Calculated properties

| formula | symmetry | system | experimental value | theory | remark | result |
|---|---|---|---|---|---|---|
| MgCdSi2S6 | R3 | - | - | GGA-PBEsol | - | mean electronic dielectric constant ε∞ 8.180; orientationally averaged refractive index in the long-wavelength limit 2.860 |
| BaSe3 | Pc | - | - | MS-PBEl | doubtful: it relaxed to a cell whose proportions differ from the given one's by over 8% | hole effective mass mh* harmonically averaged over directions 0.920 mₑ |
| PbO | P213 | - | PbO (phase not stated): density 9.53 g/cm³ | r²SCAN | - | mass density 9.394 g/cm^3; average nearest-neighbor distance ⟨dNN⟩ 2.266 Å; length of lattice vector a 5.404 Å; avg. NN distance at the Pb site (3 neighbors) 2.266 Å |
| In2Ga2N3As | Pmm2 | biaxially strained by +1.2% in the (010) plane | - | MS2 | - | near-Fermi-level density of states (DOS, window half-width ≈ 0.2 eV) 0.104 states/eV per atom |
| CaBi2HfO6 | R3 | - | - | HSE | - | calculated Eg 4.4 eV |
| AuAsO4 | I-4 | - | - | HSE | - | cell volume per atom 14 Å³/atom |
| 2H-AgAlO2 | - | biaxially strained by -1% in the (0001) plane | - | OFR2 | - | E(ε) − E(0) 2.795 meV per atom; ⟨σ∥⟩ (tension positive) -3.920 GPa |
| LiAgGa2Se4 | I-42m | - | Li0.5Ag0.5GaSe2 (alloy, I-42d): band gap 2.2 eV | GGA-PBEsol | - | calculated direct band gap 0.687 eV |